Simulation summary

Compound, Space group, System, Functional, Remark, Result, lab value
W2MoO9, Cmmm, -, rSCAN, doubtful: it includes the strain energy of another functional's geometry, enthalpy of formation -2.21 eV atom⁻¹, -
GdCl3, P63/m, -, DFT (PBEsol), -, largest atomic spin magnetic moment 6.791 μB, -
Hf2Ta2NbC5, R-3m, +1% biaxial strain in the (0001) plane, DFT (PBEsol), -, electronic DOS in a window of about ±0.2 eV centered on the Fermi energy 0.263 states/eV per atom; total energy per atom referenced to zero strain 4.091 meV per atom; avg. in-plane stress (+ = tension) 5.897 GPa, -
ZrNbW2N4, Pmm2, -1.5% biaxial strain in the (001) plane, LAK, -, electronic DOS in a window of about ±0.2 eV centered on the Fermi energy 0.223 states/eV per atom, -
Tl3AsSe2S, Cm, +1.6% axial strain in the [001] direction, DFT-LDA, -, atomic volume 26.2 A^3/atom, -
Zn2FeGaO5, P63/mmc, -, r2SCAN meta-GGA, -, largest atomic spin magnetic moment 4.130 μB, -
CuO, P42/mmc, +1.5% biaxial strain in the (001) plane, revPBE, -, atomic volume 11.9 A^3/atom, unstrained CuO (C2/c): volume 10.13 Å³/atom (diffraction)
SnHgSeTe, R3m, -, PET-OMAD-S (machine-learned potential), -, incompressibility 55 GPa, -
ordered Zr0.5Ti0.5O2, I-4m2, -1% biaxial strain parallel to (001), PET-OMat-S+D3(BJ) (machine-learned potential), -, total energy per atom referenced to zero strain 2.214 meV per atom; avg. in-plane stress (+ = tension) -2.727 GPa, -
ordered Hg0.5Zn0.5S, P3m1, -1% biaxial strain parallel to (0001), DFT-LDA, -, a 3.867 Å; c-axis length 32.92 Å; theoretical density 6.427 g/cc; average nearest-neighbor distance ⟨dNN⟩ 2.363 Å; minimum first-shell distance around Hg 2.453 Å; largest Hg–ligand distance in the first coordination shell 2.502 Å, -
cubic strontium titanium oxide, -, in the BaTiO3 lattice, HSE06 hybrid DFT, -, calculated band-gap energy 3.10 eV, unstrained SrTiO3 (Pm-3m): band gap 3.2 eV (298 K)
WSnS3Se, P3m1, -, DFT (PBE), -, electronic DOS in a window of about ±0.2 eV centered on the Fermi energy 0.236 states/eV per atom, -
ZrAs (zirconium monoarsenide), Fm-3m, -, PET-MAD-S 1.6 (machine-learned potential), -, incompressibility 108 GPa, -
Ga2Al2PSb3, P-4m2, -, DFT (PBEsol), -, atomic volume 26.7 A^3/atom, -
B2NAs, P3m1, -, PET-OMat-S (machine-learned potential), -, enthalpy of formation 0.16 eV atom⁻¹, -
C3Si7, I-4m2, -, PET-OMat-S (machine-learned potential), -, enthalpy of formation 0.72 eV atom⁻¹, -
Si3C, P3m1, -, GFN1-xTB (tight binding), -, electronic DOS in a window of about ±0.2 eV centered on the Fermi energy 0.047 states/eV per atom, -
HfSiO4 (hafnium(IV) silicate), P-6m2, -1.5% biaxial strain parallel to (0001), DFT (PBEsol), -, a 5.724 Å; c-axis length 9.586 Å; theoretical density 3.304 g/cc; average nearest-neighbor distance ⟨dNN⟩ 1.693 Å; minimum first-shell distance around Hf 1.912 Å; largest Hf–ligand distance in the first coordination shell 1.937 Å, "unstrained HfSiO4 (hafnon, zircon type, I41/amd): density 7 g/cm³"
HfSi5C6, P3m1, -, HSE06@PBE, -, calculated min. direct gap 2.080 eV, -
MnZn3, Pm-3m, -, DFT (PBEsol), not the ground state, atomic volume 13.0 A^3/atom, volume 14.38 Å³/atom (diffraction)
hexagonal diamond elemental silicon, P63/mmc, -1% axial strain in the [1-100] direction, DFT (PBEsol), -, average Poisson strain 0.202 %, -
HgZn3Se2Te2, Pmm2, +1% biaxial strain parallel to (001), HSE06@PBE, -, calculated min. direct gap 1.105 eV, -
cubic perovskite SrNbO3, -, -, AM05, -, electronic DOS in a window of about ±0.2 eV centered on the Fermi energy 0.233 states/eV per atom, -
Mo2PS2, R-3m, -, PBE+D3(BJ), -, theoretical density 6.042 g/cc; average nearest-neighbor distance ⟨dNN⟩ 2.402 Å; a 3.120 Å; c-axis length 28.07 Å; S-site bond length averaged over the 3 nearest neighbours 2.366 Å, -